Computed values

PBEsol+SOC run on CdHg₅S₄Te₂ (P3m1) (remark: doubtful: it includes the strain energy of another functional's geometry) finished: formation energy = -0.2 eV per atom
HSE06 run on Ti4IrPd (P4/mmm) finished: formation energy = -0.7 eV per atom
MACE-MPA-0 (machine-learned potential) run on NiCuAg3 (Cm) finished: volume = 15 Å³ per atom
vdW-DF3-opt1 run on AgZnGaS3 (Cm) (remark: doubtful) finished: hole mass (harmonic mean over directions) = 1.069 m_e
SG4 run on AgGa3 (P4/mmm) finished: formation energy = 0.0 eV per atom
vdW-DF run on VAg (P4/nmm), constrained to the TiAg lattice (remark: doubtful) finished: mean Fermi velocity = 2.874 10⁵ m/s
revTPSS run on WPdPt (Cmcm), (100) in-plane biaxial strain of +3.6% finished: theoretical band gap = 0.0 eV
SG4 run on RuO₂ (P4₂/mnm) finished: volume = 10 Å³ per atom; vs measured: volume = 10.46 Å³/atom (diffraction)